When tetragonal Cu₄Fe₃Ni (space group P4̄m2) is calculated with DFT-PBEsol, the density is 8.920 g cm⁻³, the mean NN distance is 2.501 Å, the a is 3.569 Å, the unit-cell edge length c is 7.022 Å and the mean bond length between the Cu site and its 12 nearest neighbours is 2.510 Å. When Li12As2BiP (space group Imm2) is calculated with DFT-PBEsol, the volume is 17 Å³ per atom. We ran PBEsol+DMFT on monoclinic LaFeC₂ (space group Cc) (on the lattice of CeFeC2) and found that its largest persistent d-electron local moment in the paramagnet is 0.648 μ_B, its instantaneous d-shell moment (maximum over sites) is 1.845 μ_B and its effective mass enhancement is 1.775. When cubic Sc₃Zn (space group Pm3̄m) is calculated with RPA@r2SCAN (remark: doubtful: it includes the strain energy of another functional's geometry), the formation energy per atom is -0.1 eV atom⁻¹. We ran DFT-r2SCAN on cubic LaSm₃N₄ (space group Pm3̄m) and found that its spin polarization P close to the Fermi level is 99.87 % and its largest atomic spin magnetic moment is 5.067 μ_B. When monoclinic KAgO₂ (space group C2/c) is calculated with DFT-r2SCAN, the relative total energy (Pmmm phase taken as zero) is 21.58 meV atom⁻¹. When tetragonal Ti₂Rh (space group I4/mmm) (at 5 GPa) is calculated with PET-OMat-S (machine-learned potential), the volume is 15 Å³ per atom. We ran DFT-PBEsol on HfNi4Zn2Ge (space group P4/mmm) and found that its bulk modulus B is 172 GPa. We ran MACE-MPA-0 (machine-learned potential) on Zn2SbTi3O8 (space group R-3m) (-1% biaxial strain in the (10-10) plane) and found that its volume is 12 Å³ per atom. We ran MACE-MPA-0 (machine-learned potential) on orthorhombic NbIr₂Rh (space group Cmcm) and found that its bulk modulus B is 328 GPa. We ran DFT-PBEsol on tetragonal gadolinium cuprate (Gd₂CuO₄) (space group I4/mmm) (at 2 GPa) and found that its volume is 12 Å³ per atom. Measurements on Gd2CuO4 (I4/mmm) at ambient pressure find a volume of 12.75 Å³/atom (diffraction). We ran MACE-MPA-0 (machine-learned potential) on trigonal MgZnSi₂O₆ (space group P3m1) and found that its lowest Γ-point phonon frequency excluding acoustic modes (imaginary reported as negative) is 84.47 cm⁻¹.